First-principles data

Cu2MgGeTe4 [I-42m] / a fit to the RPA's screening (on r2SCAN's bands) / inverse range of the screening: 1.15 Å⁻¹
orthorhombic Sc3RuB7 [#63] / r²SCAN / product of λ and the phonons' mean square energy in r2SCAN: 914 meV² / logarithmic mean energy of the phonons that couple in r2SCAN: 44.7 meV
delafossite AgAlO2 [R-3m] / HSE06 (remark: or more) / least vertical distance from the electrons' band to the next, near its edge, in HSE06: 3 eV
orthorhombic Sr2BiVO6 [#36] / r2SCAN+U, harmonic / lowest optical phonon at Γ (negative if imaginary) by r2SCAN+U: 66 cm⁻¹ / highest phonon at Γ without the LO shift by r2SCAN+U: 849 cm⁻¹ / lowest phonon among the waves that double the cell (negative if imaginary) by r2SCAN+U: 30 cm⁻¹ / most imaginary phonon (negative, or 0 if there is none) by r2SCAN+U: 0 cm⁻¹ / top of the phonon spectrum by r2SCAN+U: 874 cm⁻¹ / mean phonon frequency by r2SCAN+U: 318 cm⁻¹
hexagonal ZrMn6Ga2Sn4(10-11) surface [#191] / r²SCAN / work function: 4.4 eV
low-temperature trivanadium pentoxide / PBEsol+U, on the structure from r2SCAN+U / electronic permittivity: 10.30; vs observed: electronic permittivity 3.3 (semiconducting low-temperature phase, single crystal, 296 K, reflectance spectra)
ilmenite-type CuVO3 [#148] / r2SCAN+U+rVV10 / bulk modulus: 157 GPa
TbBr [R-3m] / r2SCAN+D4 / bulk modulus: 25 GPa
chalcopyrite silver gallium telluride / TASK / calculated excess of the least direct gap over the band gap in TASK: 0.00 eV
trigonal Sc2HfN3 [#164] / Ziman's formula (on r2SCAN's electron-phonon coupling, with PBEsol's spin-orbit correction) / rise of the phonon-limited resistivity with temperature at 300 K in r2SCAN, with any correction for spin-orbit coupling: 0.493 % per K
1T-LiTiS2 [P-3m1] / r2SCAN+rVV10 / volume: 16 Å³/atom; vs observed: volume 16.03 Å³/atom (diffraction)
orthorhombic CsAgNpS3 [#63] / r2SCAN+rVV10 (remark: the magnetic order is undecided) / largest atomic moment: 2.99 μB / magnetisation: 0.22 T
rhombohedral HfZr3N4 [#166] / Meep, on r2SCAN / wire-grid extinction ratio at 365 nm: 0.0 dB / wire-grid transmittance at 365 nm: 38 %
monoclinic La2Rh2Zn [#15] / r2SCAN+rVV10 / volume: 22 Å³/atom
SrPd2Si2 [I4/mmm] / r²SCAN / formation energy: -0.8 eV/atom
orthorhombic CCl2F2 (dichlorodifluoromethane) [#43] / HSE06 / calculated least direct gap: 7.31 eV
hexagonal ScMn6Ge6(20-21) surface [#191] / r²SCAN / surface energy: 1.5 J/m2
Ta3O6N [Cm] / r2SCAN+rVV10 / density: 7.93 g/cm³ / energy above competing phases: 34 meV/atom / cohesive energy: 7.52 eV/atom
beta-molybdenum diboride [#166] / r2SCAN+rVV10 / shear modulus: 240 GPa / Young's modulus: 574 GPa; vs observed: MoB2 (phase not stated): Young's modulus 569 GPa
Heusler Ni2NbGa, temperature: 1600 / PET-MAD, by heating in classical dynamics / temperature of its mean structure's first change of symmetry in dynamics under a universal potential: 150 K
YInSe2 [R-3m] / r2SCAN+rVV10 / formation energy: -1.5 eV/atom
monoclinic Sr2(CN2)Cl2 [#12], temperature: 300, mass of: Cl, mass: 88.0 / Boltzmann equation in r2SCAN, with Cl's mass set to 88 / mean lattice thermal conductivity at 300 K by the Boltzmann equation in r2SCAN, with one element's mass changed: 3.20 W/(m K) / lattice thermal conductivity in its best direction at 300 K by the Boltzmann equation in r2SCAN, with one element's mass changed: 3.61 W/(m K) / lattice thermal conductivity in its worst direction at 300 K by the Boltzmann equation in r2SCAN, with one element's mass changed: 2.74 W/(m K) / ratio of the best direction's lattice thermal conductivity to the worst's at 300 K by the Boltzmann equation in r2SCAN, with one element's mass changed: 1.32 / mean lattice thermal conductivity with one isotope of each element at 300 K by the Boltzmann equation in r2SCAN, with one element's mass changed: 3.25 W/(m K) / mean width of the phonons, as a share of their frequency, at 300 K by the Boltzmann equation in r2SCAN, with one element's mass changed: 2.03 %
Sc6Mg2N [Fm-3m] / r²SCAN / formation energy: -0.5 eV/atom
Ca3InN3 [P63/m] / Boltzmann equation in the hybrid HSE06 / share of the lattice thermal conductivity that is tunnelling between modes at 300 K by the Boltzmann equation in HSE06: 6.65 % / ratio of the best direction's lattice thermal conductivity to the worst's at 300 K by the Boltzmann equation in HSE06: 1.33 / lattice thermal conductivity in its worst direction at 300 K by the Boltzmann equation in HSE06: 4.00 W/(m K) / mean width of the phonons, as a share of their frequency, at 300 K by the Boltzmann equation in HSE06: 2.00 % / mean lattice thermal conductivity in HSE06 at 300 K: 4.4 W/(m K)
orthorhombic ScCrOSe2 [#62] / r2SCANh / band gap by r2SCANh: 1.48 eV / excess of the least direct gap over the band gap by r2SCANh: 0.38 eV
orthorhombic ZnAlSbTe [#29] / PBEsol / formation energy: -0.2 eV/atom
orthorhombic MgAlCrO4 [#74], temperature: 600, mass of: Cr, mass: 27.0 / Boltzmann equation in r2SCAN+U, with Cr's mass set to 27 / mean width of the phonons, as a share of their frequency, at 600 K by the Boltzmann equation in r2SCAN+U, with one element's mass changed: 1.34 % / share of the lattice thermal conductivity that is tunnelling between modes at 600 K by the Boltzmann equation in r2SCAN+U, with one element's mass changed: 5.44 % / share of the heat-carrying phonons' scattering that is by four-phonon collisions at 600 K by the Boltzmann equation in r2SCAN+U, with one element's mass changed: 5.9 % / free path beyond which half of the heat is carried at 600 K by the Boltzmann equation in r2SCAN+U, with one element's mass changed: 38.7 nm
orthorhombic Sr3In2P4 [#58] / r²SCAN / shear modulus: 30 GPa / Young's modulus: 74 GPa
monoclinic Y2PdGe [#11] / r²SCAN / formation energy: -1.0 eV/atom
rhombohedral RbNa3Ag8 [#160] / isotropic Eliashberg theory in r2SCAN / superconducting temperature by isotropic Eliashberg theory in r2SCAN, with any correction for spin-orbit coupling: 0.0 K
orthorhombic PbZrO3 (lead zirconate) [#38] / DD-RSH-CAM with spin-orbit coupling / calculated band gap: 4.0 eV
monoclinic CaAgZn(001) surface [#12] / r²SCAN / work function: 2.9 eV